How well do first-principles methods describe TiMo2AlC2 (P63/mmc)?

Lattice constant c: calculated: r2SCAN meta-GGA 18.74 Å | experiment: 18.661 Å (powder XRD)
Thermal expansion at 300 K: calculated: r²SCAN, quasi-harmonic to first order 6.8 10⁻⁶/K; r2SCAN meta-GGA 7 10⁻⁶/K | experiment: 9 10⁻⁶/K (polycrystal, 98.3% dense, 350 to 1100 K)
Highest zone-center phonon (calculated without LO-TO splitting): calculated: MACE-MPA-0 (machine-learned potential) 604.5 cm⁻¹; HSE06 hybrid DFT 758.8 cm⁻¹; DFT (PBEsol) 727.4 cm⁻¹; PET-OMAD-S (machine-learned potential) 703.9 cm⁻¹; SevenNet-0 (machine-learned potential) 644.4 cm⁻¹; HISS 782.6 cm⁻¹; r2SCAN meta-GGA 725 cm⁻¹; PET-MAD-S 1.6 (machine-learned potential) 646.8 cm⁻¹ | experiment: 704.2 cm⁻¹ (powder, Raman)